formula & space group & theory & result & lab value \\
\hline
Pd2InAs & P4/mmm & r2SCAN & calculated band gap 0.00 eV & - \\
LuSc2Pt4In & R-3m & r2SCAN & energy of formation -1.16 eV/atom & - \\
RaBa2Cl6 & Immm & r²SCAN0 & net moment 0.00 μB/atom & - \\
monoclinic silver antimony sulfide & C2/c & r²SCAN+D4 & net moment 0.00 μB/atom & - \\
WBr2Cl2 & Cmmm & r²SCAN+U+rVV10 & volume 27.0 Å³/atom & - \\
KNaAu3In & R3m & r2SCAN & volume 22.9 Å³/atom & - \\
K5HCl4 & I4/m & HSE06 & calculated band gap 5.22 eV & - \\
Lu2(CN2)3 & P6/mmm & PBE & volume 17.1 Å³/atom & Lu2(CN2)3 (R32): volume = 15.16 Å³/atom (293 K, diffraction) \\
Ta4MoC5 & I4/m & r2SCAN & net moment 0.00 μB/atom & - \\
pilsenite (Bi4Te3) & R-3m & r²SCAN+rVV10 & net moment 0.00 μB/atom & - \\
Y2ZrO4Te & P4/mmm & r2SCAN & energy of formation -3.36 eV/atom & - \\
CaLu3HfN5 & Cm & r2SCAN & density 10.27 g/cm³; energy above competing phases 24 meV/atom; cohesive energy 6.48 eV/atom & - \\